Simulation summary

* CaAg (Cmcm, No. 63), (001)-plane biaxial strain: +1%, cell clamped out of plane: MACE-MPA-0 (machine-learned potential) E(ε) − E(0) 1.093 meV per atom, mean in-plane stress σ∥ (positive = tensile) 0.625 GPa
* CdZn₅O₆ (P3m1, No. 156), -1% (0001) biaxial strain: DFT (PBE) cell length a 3.298 Å, length of lattice vector c 16.51 Å, volumetric mass density 5.717 g cm⁻³, mean nearest-neighbour (NN) spacing 2.008 Å, shortest bond length from Cd to its first coordination sphere 2.169 Å, maximum first-shell Cd–neighbour separation r_max 2.237 Å
* ScAl₂Sb₃ (P-6m2, No. 187): DFT (PBEsol) volumetric mass density 5.429 g cm⁻³, mean nearest-neighbour (NN) spacing 2.845 Å, cell length a 4.102 Å, length of lattice vector c 9.742 Å, average Sb-site bond length (6 nearest neighbors) 2.873 Å
* dirubidium selenide (Rb₂Se) (P6₃/mmc, No. 194), pressurized to 0.5 GPa: DFT (PBE) volume 36.5 Å3/atom; vs experiment: Rb2Se (Fm-3m) at ambient pressure: volume 42.97 Å³/atom (diffraction)
* Si₈Ge₃C₃Sn₂ (P3m1, No. 156): PET-OMat-S (machine-learned potential) volume 18.7 Å3/atom
* GeSi₅ (Cm, No. 8), -1.2% (001) biaxial strain: Tersoff (force field) E(ε) − E(0) 3.090 meV per atom, mean in-plane stress σ∥ (positive = tensile) -1.856 GPa
* ordered WS₀.₅Se₁.₅ (P-6m2, No. 187): PBE+D3(BJ) cell length a 3.247 Å, length of lattice vector c 25.26 Å, volumetric mass density 9.165 g cm⁻³, mean nearest-neighbour (NN) spacing 2.495 Å
* Sb2SeTe2, sheet, +0.8% biaxial strain in its plane: DFT (PBEsol) computed band-gap energy 0.73 eV
* CoNiC₂O₆ (R-3, No. 148), (10-10)-plane biaxial strain: +1.6%, cell clamped out of plane: PET-OMat-S (machine-learned potential) E(ε) − E(0) 4.058 meV per atom, mean in-plane stress σ∥ (positive = tensile) 4.100 GPa
* diarsenic triselenide (As₂Se₃) (C2/m, No. 12): PBE+D3(BJ) (remark: doubtful: the k-points may have missed a band edge, or a crossing of bands) direction-averaged hole mass mh (harmonic mean) 0.233 mₑ
* CaTi₂SnO₆ (P4/mmm, No. 123): MACE-MPA-0+D3(BJ) (machine-learned potential) (remark: without LO-TO splitting) ω_max(Γ) 798 cm-1
* Zr₂CN (P4/mmm, No. 123): PET-MAD-S 1.6 (machine-learned potential) softest optical mode frequency at q = 0 (negative if unstable) 189.6 cm-1
* cesium hexafluorotitanate(IV) (Cs₂TiF₆) (P-3m1, No. 164): DFT (PBEsol) softest optical mode frequency at q = 0 (negative if unstable) 51.15 cm-1, mean clamped-ion dielectric constant 2.483, mean long-wavelength refractive index 1.576, signed birefringence (nε − nω) -0.033
* brownmillerite Sr2In2O5 (Ima2): r2SCAN meta-GGA electron band mass 0.32 mₑ
* ordered HgS₀.₂₅Se₀.₂₅Te₀.₅ (Amm2, No. 38): DFT (PBEsol) enthalpy of formation -0.13 eV per atom
* ordered In₀.₂₅Ga₀.₇₅Se (P3m1, No. 156): rVV10 polycrystalline shear modulus in the Voigt-Reuss-Hill approximation 16.77 GPa, Young's modulus (Voigt–Reuss–Hill average) 42.45 GPa, elastic tensor component C11 77.00 GPa, elastic tensor component C12 22.99 GPa, elastic tensor component C13 13.65 GPa, elastic tensor component C33 37.02 GPa